Simulation summary

According to GGA-PBE, Zr10Al3Sb3 in P-62m (+2.4% biaxial strain in the (0001) plane) has a density of states N(E) averaged over approximately EF ± 0.4 eV of 0.666 states/eV per atom, a strain energy per atom of 19.99 meV/atom and a ⟨σ∥⟩ (tension positive) of 5.853 GPa. At the LAK level, Mg5Al in P2/m shows a density of states N(E) averaged over approximately EF ± 0.4 eV of 0.347 states/eV per atom. At the PBE+D3(BJ) level, bcc lithium (started as bcc) shows a density of states N(E) averaged over approximately EF ± 0.4 eV of 0.456 states/eV per atom, a Voigt–Reuss–Hill shear modulus of 5.46 GPa, a polycrystalline Young's modulus (Hill) of 14.66 GPa, a stiffness matrix element C11 of 17.31 GPa, a stiffness matrix element C12 of 14.73 GPa and a stiffness matrix element C44 of 12.66 GPa. When Li (Im-3m) is measured, the shear modulus is 4 GPa (298 K, Hill average of elastic constants measured by nanoindentation), the Young's modulus is 11.5 GPa (bcc), the C11 is 13.5 GPa (bcc, 298 K), the C12 is 11.44 GPa (bcc, single crystal, 298 K) and the C44 is 8.8 GPa (A2, single crystal, 298 K, adiabatic). At the GGA-PBEsol level, Li3Fe3TeO8 in R-3m (remark: doubtful) shows a density of states N(E) averaged over approximately EF ± 0.4 eV of 0.398 states/eV per atom and a spin polarisation near the Fermi level of -86.27 %. At the WC level, monoclinic NbTaTiC3 in Pm (+1.5% shear strain between [001] and [100]) shows a density of states N(E) averaged over approximately EF ± 0.4 eV of 0.327 states/eV per atom. According to GGA-PBEsol, cubic InV2O4 in Fd-3m (remark: not the ground state) has a density of states N(E) averaged over approximately EF ± 0.4 eV of 0.725 states/eV per atom, a spin polarisation near the Fermi level of 77.60 % and a maximum site-projected spin moment of 2.054 μ_B. According to GGA-PBE, TaMo5N6 in C2/m has a density of states N(E) averaged over approximately EF ± 0.4 eV of 0.449 states/eV per atom. At the DFT-LDA level, tetragonal Cu2Mg3O4Cl2 in I4/mmm shows a density of states N(E) averaged over approximately EF ± 0.4 eV of 0.141 states/eV per atom. According to GGA-PBEsol, monoclinic Sn2Si4CGe5 in Cm (at 6 GPa) has a density of states N(E) averaged over approximately EF ± 0.4 eV of 0.129 states/eV per atom. At the DFT-LDA level, B3N2As in C2/m (on the lattice of B3N2P) shows a density of states N(E) averaged over approximately EF ± 0.4 eV of 0.146 states/eV per atom. At the GGA-PBEsol level, delta-molybdenum mononitride in P63mc (-1% uniaxial strain along [0001]) (remark: doubtful: the average over energy may be far from the value at the Fermi level itself, and can even change the other way) shows a density of states N(E) averaged over approximately EF ± 0.4 eV of 0.391 states/eV per atom. According to PBE+D3(BJ), monoclinic ordered MoS0.75Te1.25 in Pm has a density of states N(E) averaged over approximately EF ± 0.4 eV of 0.380 states/eV per atom. At the r2SCAN+SOC level, trigonal Ge5C7 in P3m1 (-2% biaxial strain in the (0001) plane) shows a density of states N(E) averaged over approximately EF ± 0.4 eV of 0.138 states/eV per atom. According to GGA-PBEsol, monoclinic Ni3PtCo2Fe6 in Pm (+2.4% biaxial strain in the (001) plane) has a density of states N(E) averaged over approximately EF ± 0.4 eV of 0.967 states/eV per atom, a spin polarisation near the Fermi level of -46.02 % and a maximum site-projected spin moment of 2.739 μ_B. At the rVV10 level, TiMo2TaSe8 in Pmm2 shows a density of states N(E) averaged over approximately EF ± 0.4 eV of 0.569 states/eV per atom. According to r²SCAN, Nb3WO8 in Cmmm (+1.5% biaxial strain in the (100) plane, other dimensions held) has a density of states N(E) averaged over approximately EF ± 0.4 eV of 0.415 states/eV per atom and a ⟨σ∥⟩ (tension positive) of 8.945 GPa.